Compound & Symmetry & System & Method & Result & experiment \\
\hline
TaS2 & - & sheet, +1% biaxial strain in its plane & MS2 & electronic density of states near the Fermi level (within about 0.2 eV) 0.764 states/eV per atom; strain energy E$_s$ 3.164 meV/atom; average in-plane stress (tensile positive) 1.620 N/m & - \\
hexagonal ScNi$_5$ & P6/mmm & - & LDA & total magnetic moment per atom 0.00 Bohr magnetons per atom & - \\
orthorhombic NiGe & Pnma & +2% uniaxial strain along [010], other dimensions held & PBE & electronic density of states near the Fermi level (within about 0.2 eV) 0.314 states/eV per atom; strain energy E$_s$ 3.054 meV/atom; applied uniaxial stress (σ > 0 for tension) 3.551 GPa & - \\
shandite Co$_3$Sn$_2$S$_2$ & - & under biaxial strain of -1% in the (0001) plane & HSE06 & total magnetic moment per atom 0.14 Bohr magnetons per atom & unstrained Co3Sn2S2 (R-3m): saturation moment per atom = 0.1286 μB (single crystal, 2 K, SQUID magnetometry) \\